DFT results

compound & space group & observed & theory & result \\
\hline
SbO2 & Pna21 & a = 5.436, b = 4.81, c = 11.76 Å (diffraction, on the paper's own axes) & PBE & lattice parameter a 5.566 Å; unit-cell edge length b 4.911 Å; lattice parameter c 11.969 Å \\
Co$_{2}$VGa intermetallic & Fm$\bar{3}$m, No. 225 & a = 5.786 Å (298 K) & PBE & lattice parameter a 5.762 Å \\
Sn2P2S6 & Pc & a = 6.529, b = 7.485, c = 11.317 Å (on the paper's own axes) & r2SCAN+D4 & lattice parameter a 6.571 Å; unit-cell edge length b 7.503 Å; lattice parameter c 11.647 Å; angle β between lattice vectors a and c 123.90 ° \\
C40 tantalum disilicide & P6$_{4}$22, No. 181 & a = 4.77, c = 6.55 Å (C40) & r2SCAN & lattice parameter a 4.779 Å; lattice parameter c 6.555 Å \\
Cs2NaBiCl6 & Fm-3m & a = 10.839 Å (cubic double perovskite, single crystal, 300 K, X-ray diffraction) & PBEsol & lattice parameter a 10.809 Å \\
RhGa$_{3}$ intermetallic & P4$_{2}$/mnm, No. 136 & a = 6.481, c = 6.527 Å (powder XRD) & revPBE & lattice parameter a 6.584 Å; lattice parameter c 6.725 Å \\
hexavanadium tridecaoxide (V$_{6}$O$_{13}$) & C2/m, No. 12 & a = 11.922, b = 3.68, c = 10.138 Å (on the paper's own axes) & HSEsol & lattice parameter a 11.802 Å; unit-cell edge length b 3.622 Å; lattice parameter c 10.034 Å; angle β between lattice vectors a and c 100.90 ° \\
body-centered cubic potassium metal & - & a = 5.32 Å (bcc, 293 K) & RPBE & lattice parameter a 5.437 Å \\
cubic scandium trifluoride & - & a = 4.014 Å (295 K, powder X-ray diffraction) & LDA & lattice parameter a 3.973 Å \\
cubic zirconium tungstate & P2$_{1}$3, No. 198 & a = 9.149 Å (298 K, powder X-ray diffraction) & r2SCAN+D4 & lattice parameter a 9.193 Å \\
BaMn2Sb2 & I4/mmm & a = 4.418, c = 14.4 Å (powder, Guinier X-ray diffraction) & LAK & lattice parameter a 4.497 Å; lattice parameter c 14.800 Å \\
inverse spinel cobalt ferrite & Imma, No. 74 & - & r2SCAN & lattice parameter a 5.903 Å; unit-cell edge length b 5.867 Å; lattice parameter c 8.365 Å \\